Calculated properties

Compound, Space group, Theory, V/N [Å³/atom], observed
Zn5Sb4O15, "P3c1, No. 158", r2SCAN, 10.9, -
RbNa2Th6Mg8P8N6H, P3m1, r2SCAN+rVV10, 20.4, -
thallium tantalum oxide TlTaO3, "Fd-3m, No. 227", r2SCAN+rVV10, 15.0, -
Ta12S7, P2/c, r2SCAN, 18.1, -
GaZr4P2Te4, "Pmma, No. 51", r2SCAN, 25.7, -
lutetium gold oxide LuAuO2, "R-3m, No. 166", r2SCAN, 15.8, -
scandium niobium carbide Sc6Nb2C7, "P4_332, No. 212", r2SCAN, 13.2, -
nickel molybdenum oxide NiMo2O7, "P-1, No. 2", HSE06, 11.8, -
magnesium cadmium beryllium sulfide MgCdBe2S4, "C222_1, No. 20", r2SCAN, 19.3, -
TlIn5GaO9F3, P1, r2SCAN+rVV10, 12.3, -
GaTeI, Pnma, r2SCAN+D4, 35.4, -
PbCrO4, I41/amd, r2SCAN, 15.6, PbCrO4 (P21/c): volume = 14.62 Å³/atom (diffraction)
TiAl12, Cmmm, r2SCAN, 15.8, -
intermetallic Nb2Fe3Al, "P6_3/mmc, No. 194", r2SCAN, 13.9, -
intermetallic Zr2VAl3, "Cmcm, No. 63", r2SCAN, 17.9, -
hafnium zirconium nitride Hf4Zr9N14, "P-3m1, No. 164", r2SCAN, 12.1, -
YTeCl, "Pnma, No. 62", r2SCAN, 30.8, -
Ca7PbTe8F48, R3m, r2SCAN0, 19.1, -
lanthanum scandium hafnium nitride LaSc19Hf4N24, "I4/mmm, No. 139", r2SCAN, 11.7, -
Cu3SbTe4, I-42m, r2SCAN, 27.9, -
titanium tantalum sulfide Ti2Ta9S2, "I4/mmm, No. 139", r2SCAN, 17.7, -
Zr8C2O, "C2/m, No. 12", r2SCAN, 18.1, -
PaZr4Ti2MoSe16, "C2/m, No. 12", r2SCAN+rVV10, 25.0, -
lanthanum osmium iridium arsenide La4Os12Ir3As49, "R-3, No. 148", r2SCAN, 18.7, -
intermetallic YPd4AuHg, "Cmmm, No. 65", r2SCAN, 17.5, -
La2SnSb2Te3, "P4/nmm, No. 129", PBEsol, 30.2, -
barium gold iodide Ba3AuI5, "P-6m2, No. 187", r2SCAN+rVV10, 39.4, -
indium iridium oxide In15IrO24, "R-3, No. 148", HSE06, 12.9, -
HgCdSeS, "R3m, No. 160", r2SCAN+rVV10, 27.0, -
Ba3SbBO3, "P6_3/mmc, No. 194", HSE06, 24.7, -
Ir2(SO4)3, Ia-3d, HSE06, 11.8, -
cesium graphite, "P6_3/mmc, No. 194", r2SCAN, 14.4, -